Calculated properties

PET-OMat-S (machine-learned potential) gives the (11-20) surface of ZrMoCN in P3m1 (6.0 Å film) a surface energy σ of 2.23 J/m2.
GGA-PBEsol predicts that a 2D sheet of Al5InTe3Se3 (remark: doubtful) has an ionization energy of 5.73 eV.
GGA-PBE gives TiPtSiGe in Pmn2_1 a ΔH_f of -0.54 eV/atom.
r2SCAN+SOC gives HfZr3TiN5 in R3m a DOS within ~0.4 eV of E_F of 0.332 states/eV per atom.
optB88-vdW gives Hg2MnReO6 in Fm-3m (remark: not the ground state; doubtful: it includes the strain energy of another functional's geometry) a ΔH_f of -1.27 eV/atom.
r2SCAN meta-GGA gives SnGeSi4 in P-1 (remark: doubtful: it includes the strain energy of another functional's geometry) a ΔH_f of 0.06 eV/atom.
GGA-PBEsol gives Ga substituting for Al (site 2 of 3) in Na7Al3O8 in P-1 (1 in 6) a ΔE_sub of 2.71 eV.
DFT-LDA gives LiC6 in P6/mmm a DOS within ~0.4 eV of E_F of 0.157 states/eV per atom.
r2SCAN meta-GGA predicts that a Ta dopant on a W site in WO3 in P-42_1m (25% Ta) (remark: doubtful: the moment doesn't fit the electron count, so bands are partly filled on this k-mesh) has a total magnetic moment per cell of 0.778 μ_B and a largest local spin magnetic moment μ_spin of 0.217 μ_B.
GGA-PBEsol gives In2ScGaZn2O8 in Pm an effective mass of electrons of 0.24 m0.
AM05 gives W3Au in Fm-3m a DOS within ~0.4 eV of E_F of 0.998 states/eV per atom.
PBE0 gives HgZnS2 in P3m1 a computed max. energy gap near E_F of 2.365 eV and a computed occupied-unoccupied gap of 2.365 eV.
r2SCAN meta-GGA predicts that the (110) surface of rock-salt CaSe (6.2 Å film) has an ionization energy of 4.15 eV.
PBE+D3(BJ) predicts that Al3GaTeSe3 in Cm has a mean atomic volume of 26.0 Å^3/atom.
B3LYP predicts that rock-salt AgBr in Fm-3m has a computed band gap E_g of 2.39 eV. In experiments on it, the band gap is 2.69 eV (4.2 K, optical absorption).
PBE+D3(BJ) gives a 2D sheet of WSSe in P-3m1 (4 layers) a computed band gap E_g of 0.84 eV. In experiments on WSSe (P3m1), the optical gap is 1.89 eV (film, 1 layer, 4 K, reflectance contrast and photoluminescence).
r2SCAN meta-GGA predicts that the (100) surface of GaAl4P5 in Imm2 (5.8 Å film) has an electron affinity χ of 5.04 eV.
GGA-PBE predicts that a Si dopant on a Sb site in pyrargyrite (Ag3SbS3) (1 in 4) (remark: doubtful: the moment doesn't fit the electron count, so bands are partly filled on this k-mesh) has a total magnetic moment per cell of 0.777 μ_B and a largest local spin magnetic moment μ_spin of 0.211 μ_B.
PW91 gives HgZnSeSO8 in Pm a mean atomic volume of 12.9 Å^3/atom.
PBEsol+U predicts that a neutral Hf vacancy in TiHfO4 in Pmma (24-atom cell) has a total magnetic moment per cell of 2 μ_B and a largest local spin magnetic moment μ_spin of 0.465 μ_B.
optB88-vdW gives a Ta dopant on a W site (site 3 of 3) in W5Ge2Si8 in C2/m (20% Ta) a DOS within ~0.4 eV of E_F of 0.226 states/eV per atom.
r2SCAN meta-GGA predicts that a Si dopant on an As site in Cu2Sb-type Mn2As (1 in 8) has a DOS within ~0.4 eV of E_F of 0.596 states/eV per atom, a spin polarisation in the vicinity of the Fermi level of -7.87 %, a total magnetic moment per cell of 57.43 μ_B and a largest local spin magnetic moment μ_spin of 3.959 μ_B.
GGA-PBE gives the (11-20) surface of GaAlN2 in R3m (4.7 Å film) a surface energy σ of 2.04 J/m2.
rSCAN predicts that HfZrS2TeSe in C2 has an effective mass of electrons of 1.22 m0.